Computed values

Formula; Symmetry; Method; Result; experimental value
In2Se5; C2/m; rev-vdW-DF2; "density 5.44 g/cm³; energy above competing phases 34 meV/atom"; -
BiIn₂Te (101̄4) surface; R3̄m; r²SCAN+rVV10; work function 4.35 eV; -
Ga₃N₅Sr₃; P1̄; G0W0 from r²SCAN, before the exciton; theoretical band gap by G0W0, before the exciton 2.76 eV; -
scheelite strontium tungstate; -; r2SCAN; "lattice thermal conductivity along a at 300 K by the Boltzmann equation in r2SCAN 3.17 W/(m K); lattice thermal conductivity along b at 300 K by the Boltzmann equation in r2SCAN 3.17 W/(m K); lattice thermal conductivity along c at 300 K by the Boltzmann equation in r2SCAN 3.02 W/(m K); free path beyond which half of the heat is carried at 300 K by the Boltzmann equation in r2SCAN 19.4 nm; mean lattice thermal conductivity with one isotope of each element at 300 K by the Boltzmann equation in r2SCAN 3.14 W/(m K); share of the heat-carrying phonons' scattering that is by four-phonon collisions at 300 K by the Boltzmann equation in r2SCAN 5.9 %"; thermal conductivity 3.133 W/(m K) (in the basal plane, 303.15 K, laser flash diffusivity with DSC specific heat), thermal conductivity 2.95 W/(m K) (along c, at 303 K, by the laser flash method, on a single crystal)